Q: What does PET-MAD-S 1.6 (machine-learned potential) give for aluminum antimonide?
A: The shear modulus (Hill average) is 26.04 GPa, the Young's modulus (Hill average) is 66.69 GPa, the elastic constant C11 is 73.33 GPa, the elastic constant C12 is 39.38 GPa, the elastic constant C44 is 34.68 GPa and the Poisson's ratio (Hill average) is 0.281.
In experiments on it, the shear modulus is 31.9 GPa, the Young's modulus is 83 GPa (polycrystal, 298 K), the C11 is 89.39 GPa (sphalerite, 300 K, ultrasonic wave propagation), the C12 is 44.3 GPa (300 K), the C44 is 41.55 GPa (sphalerite, 300 K, ultrasonic wave propagation) and the Poisson's ratio is 0.268 (isotropic average of measured elastic constants).

Task: estimate the DFT (PBEsol) result for F$_{8}$MgSrZn$_{2}$ (Cmmm) (remark: without LO-TO splitting).
Answer: top optical phonon 495 cm⁻¹

Q: What does vdW-DF-cx give for a Te-for-Se substitution in Cd$_{3}$HgS$_{3}$Se (Amm2) (1 of 4 replaced)?
A: The calculated gap between filled and empty levels is 0.163 eV.

Task: estimate the N12-SX result for a Mg-for-P substitution in a sheet of AgP$_{2}$S$_{6}$V (1 of 4 replaced) (remark: not the ground state; doubtful).
Answer: electron affinity 5.50 eV

Task: estimate the DFT (r2SCAN) result for a Ru-for-vanadium substitution (site 1 of 3) in pentavanadium octasulfide (C2/m) (1 of 10 replaced).
Answer: density of states within about 0.4 eV of the Fermi level 0.466 states/eV per atom, spin polarisation near the Fermi level 8.36 %, net spin moment of the cell 8.989 μB and largest spin moment on one atom 1.648 μB

Task: estimate the hybrid DFT (HSE06) result for Cd$_{3}$MgS$_{4}$ (P$\bar{4}$m2).
Answer: calculated band gap 2.56 eV

Q: What does DFT (r2SCAN) give for a neutral native H interstitial in AgCr$_{2}$H$_{4}$O$_{10}$Sc (P$\bar{1}$) (36-atom supercell)?
A: The calculated widest gap near the Fermi level is 0.759 eV and the calculated gap between filled and empty levels is 0.712 eV.

Task: estimate the DFT (PBEsol) result for the (10-10) surface of Ni6Cu3Sn2Sb (P-3m1) (3.6 Å film).
Answer: work function 4.44 eV

Q: What does r2SCAN+D3(BJ) give for a neutral Ta-on-Hf antisite defect in HfSe$_{3}$TaTe (P3m1) (24-atom supercell)?
A: The mean outward shift of the defect site's first shell of neighbours is -0.043 Å and the largest shift of a host atom is 0.046 Å.

Q: What does DFT (r2SCAN) give for a neutral Pd vacancy defect (4-fold site) in AgO$_{2}$Pd (C2/m) (24-atom supercell) (remark: doubtful: the moment doesn't fit the electron count, so bands are partly filled on this k-mesh)?
A: The net spin moment of the cell is 1.518 μB and the largest spin moment on one atom is 0.237 μB.

Q: What does DFT (PBEsol) give for Pb substituting for Pt (11-fold site) in Pt2Ge (P31m) (1 in 18)?
A: The density of states within about 0.4 eV of the Fermi level is 0.229 states/eV per atom.

Task: estimate the DFT (r2SCAN) result for Co$_{2}$Fe$_{5}$NiPt$_{2}$(110) surface (P4mm) (film thickness 3.8 Å).
Answer: net moment 2.12 μB per atom

Task: estimate the hybrid DFT (HSE06) result for the (100) surface of Ti5IrGa2 (I4/mmm) (9.0 Å film).
Answer: density of states within about 0.2 eV of the Fermi level 0.661 states/eV per atom

Q: What does DFT (r2SCAN) give for IrRu$_{2}$Sc$_{3}$ (P4/mmm)?
A: The volume is 16.4 Å³ per atom.

Task: estimate the DFT (r2SCAN) result for As$_{2}$Cs$_{2}$Ga$_{2}$O(110) surface (C2/m) (film thickness 11.4 Å).
Answer: electron affinity 1.46 eV

Q: What does DFT (PBEsol) give for a (100) film of CuHfPd$_{2}$ (t$_{film}$ ≈ 8 Å, surface ∥ parent {110}_tet)?
A: The lattice constant a is 3.932 Å, the lattice constant b is 7.753 Å, the mean distance to the nearest neighbour is 2.711 Å and the height between the outermost atoms is 5.901 Å.

Task: estimate the DFT (r2SCAN) result for an Y-for-Ca substitution (next to 4 Ca and 12 Pt) in Ca$_{3}$LaPt$_{8}$ (Cm) (1 of 9 replaced).
Answer: lattice constant a 9.420 Å, lattice constant b 5.441 Å, lattice constant c 9.431 Å, mean distance from the doped site to its 16 nearest neighbours 3.205 Å and change in volume per atom -0.060 %

Task: estimate the hybrid DFT (HSE06) result for a neutral Cu-on-S antisite defect in copper disulfide (R$\bar{3}$m) (copper-rich, 24 atoms/cell) (remark: doubtful: it includes the strain energy of another functional's geometry).
Answer: defect formation energy 0.51 eV

Task: estimate the mBEEF result for AsBaHfO$_{8}$P (Cm) (remark: doubtful: it includes the strain energy of another functional's geometry).
Answer: energy of formation -2.88 eV per atom

Q: What does DFT (PBEsol) give for Fe2SiGe7As3P5 (P1)?
A: The onset of strong absorption (10 per μm) is 1.422 eV, the reflectance at 589 nm is 51.61 %, the refractive index at 589 nm is 5.467, the extinction coefficient at 589 nm is 1.835, the refractive index at 193 nm is 1.099 and the extinction coefficient at 193 nm is 2.856.

Q: What does LAK give for Cr$_{8}$NbTa$_{3}$ (P$\bar{4}$m2) (remark: doubtful: it includes the strain energy of another functional's geometry)?
A: The energy of mixing from TaCr2 and NbCr2 in the Fd-3m structure is -0.265 meV/atom.

Q: What does DFT (r2SCAN) give for AuPd$_{3}$Zn(001) surface (C2/c) (film thickness 4.5 Å)?
A: The surface energy is 1.28 J/m².

Task: estimate the hybrid DFT (HSE06) result for a Sb-for-P substitution (next to 3 Al and 1 In) in AlAs$_{4}$In$_{5}$P$_{2}$ (P3m1) (1 of 8 replaced).
Answer: calculated widest gap near the Fermi level 0.830 eV and calculated gap between filled and empty levels 0.830 eV

Q: What does HSEsol give for a (100) film of Fe3Ir8 (about 8 Å thick ({510} on the underlying cubic axes), with Pt for the outermost Ir)?
A: The net moment is 1.09 μB per atom.